DFT results

HSEsol gives a (100)-oriented film of PaSb2 (protactinium diantimonide) (thickness ≈ 9 Å, As substituted for the outermost Sb) a calculated direct band gap of 0.560 eV. DFT-r2SCAN gives the neutral As_Ga defect (site 5 of 5) in Ga5AlPAs5 (Pm) (24-atom simulation cell) (remark: doubtful) a total magnetic moment per cell of 0.006 Bohr magnetons. DFT-r2SCAN predicts that WSiO4 (I41md) has a mean atomic volume of 9.4 Å^3/atom. vdW-DF-C09 predicts that Ni substituting for Mn (site 2 of 2) in NaLiMn2O4 (Pmm2) (25% Ni) has a total magnetic moment per cell of 10.99 Bohr magnetons and a largest single-site spin moment (m_max) of 3.593 Bohr magnetons. DFT-PBEsol predicts that the (11-20) surface of 2H-LiNbS2 (P63/mmc) (8.3 Å film) has a surface energy of 1.74 J m⁻². DFT-PBE gives B20 rhodium germanide (remark: doubtful: it includes the strain energy of another functional's geometry) a formation enthalpy of -0.49 eV/atom. Experimentally, RhGe (Pnma) has a formation enthalpy of -0.59 eV per atom (by direct synthesis calorimetry). DFT-PBEsol predicts that Ag2Ga2SeS3 (C2) has a D_calc of 5.011 g/cm^3, an average nearest-neighbor distance ⟨dNN⟩ of 2.370 angstrom, a length of lattice vector a of 12.11 angstrom, a lattice constant b of 5.683 angstrom, a lattice parameter c of 5.776 angstrom and an angle β between the conventional lattice vectors a and c of 117.9 degrees. DFT-PBEsol predicts that TiN (titanium mononitride) (Immm) (+1% biaxial strain in the (110) plane) has a length of lattice vector a of 2.955 angstrom, a lattice constant b of 3.002 angstrom and a lattice parameter c of 4.246 angstrom.